Calculated properties

chalcopyrite MgSiP2 / HSEsol / average volume per atom: 20.5 Å³/atom; vs observed: volume 20.65 Å³/atom (diffraction)
Pt2Pd3Cu (space group No. 123) / vdW-DF3-opt1 / average volume per atom: 14.4 Å³/atom
ScRuP (space group No. 189) / PET-OMat-S (machine-learned potential) / average volume per atom: 15.0 Å³/atom
Cd4Cl3FAt4 (space group I-42m) / r2SCAN+rVV10+SOC / average volume per atom: 28.8 Å³/atom
Ti2S4Br3Cl (space group P1) / rVV10 / average volume per atom: 23.7 Å³/atom
K2PtC2 (space group P-3m1) / rSCAN / average volume per atom: 23.6 Å³/atom
HfSn2S3Se3 (space group No. 156) / PET-OMAD-S+D3(BJ) (machine-learned potential) / average volume per atom: 22.2 Å³/atom
CsPN2 (space group No. 227) / r2SCAN / average volume per atom: 13.8 Å³/atom